First-principles data

BaRhO6I (P312) (+2.25% shear strain between [11-20] and [0001]) was studied in hybrid DFT (HSE06), where its calculated band gap equals 3.36 eV.

ordered Ge0.125Si0.875 (P-43m) (+1.2% uniaxial strain along [111]) was studied in B1WC, where its calculated smallest direct gap equals 1.016 eV.

TaNb2Si2 (P4/mbm) was studied in DFT (r2SCAN), where its density of states within about 0.4 eV of the Fermi level equals 0.505 states/eV per atom and its highest zone-centre vibration of the computed cell equals 477.6 cm⁻¹.

LaZrNbO6 (P312) was studied in DFT (r2SCAN) (remark: without LO-TO splitting), where its top optical phonon equals 719 cm⁻¹.

Within DFT (PBEsol), YScIn2N4 (P-42m) (remark: without LO-TO splitting) is found to have a top optical phonon of 607 cm⁻¹.

Ga4AlPSb4 (R3m) was studied in HISS (remark: doubtful), where its calculated band gap equals 0.24 eV.

Within PET-OMat-S (machine-learned potential), MgO (Fm-3m) (+1% uniaxial strain along [111]) is found to have a volume of 9.7 Å³ per atom. In experiments on unstrained MgO (Fm-3m), the volume is 9.34 Å³/atom (diffraction).

Within TM, LaPd4Zn (Cmmm) is found to have a volume of 17.8 Å³ per atom.

ordered MgSe0.5Te0.5 (I-42d) (+0.75% biaxial strain in the (100) plane) was studied in DFT (r2SCAN), where its energy relative to the unstrained cell equals 0.430 meV/atom and its mean in-plane stress, positive in tension equals 0.311 GPa.

Ba2S3 (Cmc2_1) was studied in DFT (PBEsol), where its energy of formation equals -1.68 eV per atom.

ordered Ga0.5Al0.5N (P3m1) (at 3 GPa) was studied in DFT (PBEsol), where its change in volume equals -1.473 %.

delafossite CuGaO2 (+1.6% uniaxial strain along [0001]) was studied in DFT-LDA, where its energy relative to the unstrained cell equals 3.869 meV/atom and its uniaxial stress, positive in tension equals 7.389 GPa.